Simulation summary

Task: estimate the r2SCAN result for CaOsSi in P4/nmm, #129 (spin-paired calculation).
Answer: volume 20 Å³ per atom

Task: estimate the r2SCAN result for TaRuIrSi in Cmc21.
Answer: volume 15 Å³ per atom

Task: estimate the r2SCAN result for PbNb3S6 in P6_3/mcm, #193.
Answer: volume 22 Å³ per atom

Task: estimate the r2SCAN result for Li3Hg in I4/mmm.
Answer: volume 17 Å³ per atom
When Li3Hg (Fm-3m) is measured, the volume is 17.65 Å³/atom (diffraction).

Q: What does PBE give for TaSb2 in C2/m, #12?
A: The volume is 23 Å³ per atom.

Task: estimate the r2SCAN result for MgMn2Ni3Si3 in Pnma, #62.
Answer: volume 13 Å³ per atom

Q: What does r²SCAN+rVV10 give for Te2Br in C2/m, #12?
A: The volume is 34 Å³ per atom.
As measured, Te2Br (Pnma) has a volume of 31.98 Å³/atom (diffraction).

Q: What does r2SCAN give for Cs4Au2O in I4/mmm, #139?
A: The volume is 43 Å³ per atom.

Task: estimate the r2SCAN result for BaVO3 in P6_3/mmc, #194.
Answer: volume 13 Å³ per atom

Q: What does r2SCAN give for BaAgIn in P-6m2?
A: The volume is 32 Å³ per atom.

Task: estimate the r²SCAN+rVV10 result for TiP2O7 in R-3, #148.
Answer: volume 13 Å³ per atom

Q: What does r2SCAN give for KRh2Te2 in I4/mmm, #139?
A: The volume is 25 Å³ per atom.

Task: estimate the r²SCAN+U result for eldfellite-type NaV(SO4)2.
Answer: volume 12 Å³ per atom
As measured, NaV(SO4)2 (C2/m) has a volume of 12.30 Å³/atom (293 K, diffraction).

Q: What does r2SCAN give for YPtSn in P-6m2, #187?
A: The volume is 22 Å³ per atom.

Task: estimate the HSE06 result for BaHfN2 in P4/nmm, #129.
Answer: volume 18 Å³ per atom

Q: What does r2SCAN give for ScZrGe2 in Pmc2_1, #26?
A: The volume is 19 Å³ per atom.

Q: What does PBEsol give for NbVCo2Si2 in Pmn2_1, #31?
A: The volume is 12 Å³ per atom.

Task: estimate the PBE result for RbPrSe2 in R-3m, #166.
Answer: volume 34 Å³ per atom
Measurements on it find a volume of 32.34 Å³/atom (153 K, diffraction).

Q: What does r2SCAN give for KNb2O4 in Pmm2, #25?
A: The volume is 15 Å³ per atom.

Q: What does r²SCAN+U give for CoF3 in I4/m?
A: The volume is 13 Å³ per atom.
As measured, CoF3 (R-3c) has a volume of 12.09 Å³/atom (diffraction).

Q: What does r2SCAN give for LuWO4Cl in P-1?
A: The volume is 17 Å³ per atom.

Task: estimate the HSE06 result for La3MgAlS7 in P6_3, #173 (spin-paired calculation).
Answer: volume 23 Å³ per atom

Q: What does PBE give for Ag2TeS in P21/c?
A: The volume is 25 Å³ per atom.

Q: What does r2SCAN give for Fe4NiP in P3m1, #156?
A: The volume is 11 Å³ per atom.